Calculated properties

At the DFT (LDA) level, sillenite-type Bi12GeO20 shows a formation energy of -1.52 eV/atom.

At the RPBE level, zinc-blende CdTe (F-43m) shows a formation energy of -0.51 eV/atom. In the lab, it shows a formation enthalpy of -22.1 kcal/mol (zincblende).

According to HSE06+D3, zirconium tin carbide MAX phase (P63/mmc, #194) has a formation energy of -1.00 eV/atom.

At the SCAN level, MoB-type tungsten monoboride shows a formation energy of -0.28 eV/atom. In the lab, it shows a formation enthalpy of -63 kJ/mol (α, tetragonal Bg α-MoB-type, 298 K).

At the optB88-vdW level, A15 Cr3Ga (Pm-3n, #223) shows a formation energy of -0.01 eV/atom. Measurements on it find a formation enthalpy of -47.1 kJ/mol (give or take 0.019, by high-temperature direct synthesis calorimetry).

At the PBE+D3 level, hexagonal yttrium manganite (P63cm, #185) shows a formation energy of -2.73 eV/atom.

At the vdW-DF-cx level, orthorhombic beryllium silicon nitride (Pna21, #33) shows a formation energy of -1.37 eV/atom.

At the DFT-PBE level, aluminum chloride (AlCl3) (C2/m, #12) shows a formation energy of -1.55 eV/atom. In experiments on it, the formation enthalpy is -704 kJ/mol (298 K).

According to MS2, rock-salt cerium nitride has a formation energy of -1.55 eV/atom. Experimentally, CeN (Fm-3m) has a formation enthalpy of -326.4 kJ/mol (298 K).

At the vdW-DF2 level, ZnMn2O4 (I41/amd) shows a formation energy of -1.93 eV/atom. As measured, ZnMn2O4 (I41/amd) has a formation enthalpy of -1337 kJ/mol (hetaerolite, 298.15 K).

According to PET-OMATPES (a learned potential that was trained on r2SCAN), at its own relaxed structure and not DFT's, L21 Ru2VGe has a formation energy of -0.42 eV/atom.

At the r2SCAN+rVV10 level, sapphire (alumina) shows a formation energy of -3.37 eV/atom. In experiments on it, the formation enthalpy is -1669.8 kJ/mol, or -3.4613 eV/atom (α, 298 K).